## ZnBeTe$_2$ [I$\bar{4}$2d, No. 122]
PET-MAD-S 1.6+D3(BJ) (machine-learned potential) results
shear modulus (Hill average): 31.34 GPa
Young's modulus (Hill average): 78.46 GPa
elastic constant C11: 80.65 GPa
elastic constant C12: 39.81 GPa
elastic constant C13: 38.71 GPa
elastic constant C33: 78.70 GPa

## strontium tellurate (SrTeO$_4$) [R$\bar{3}$m, No. 166]
DFT-PBEsol results
volume: 12.7 Å³/atom
expt.: SrTeO4 (Pbcn): volume = 15.40 Å³/atom (295 K, diffraction)

## PdMgSrSi$_2$ [I$\bar{4}$m2, No. 119]
DFT-PBEsol results
elastic constant C33: 158.8 GPa
elastic constant C44: 59.12 GPa
Drude plasma energy (mean over directions): 4.372 eV
Drude plasma energy (in the basal plane): 4.392 eV
Drude plasma energy (along c): 4.331 eV
resistivity times mean free path, ρλ (mean over directions): 17.79 10⁻¹⁶ Ω m²

## PdTl$_2$Cl$_3$Br [Amm2, No. 38]
DFT-HSE06 results
volume: 33.3 Å³/atom

## Zr$_2$Sc$_8$CdMg [I4/mmm, No. 139], +1.6% equibiaxial strain in (110), other strain components zero
AM05 results
density of states within about 0.4 eV of the Fermi level: 1.505 states/eV per atom

## Mo$_2$ReNbSe$_8$ [Pmm2, No. 25], +1.5% biaxial strain parallel to (010)
rVV10 results
lowest optical phonon at the zone centre (negative if imaginary): 22.77 cm⁻¹

## Sn$_3$In$_5$Ni$_4$ [P$\bar{4}$3m, No. 215]
HISS results
density of states within about 0.4 eV of the Fermi level: 0.239 states/eV per atom

## NaLiSeO4 [I-4]
DFT-PBEsol results
calculated smallest direct gap: 4.327 eV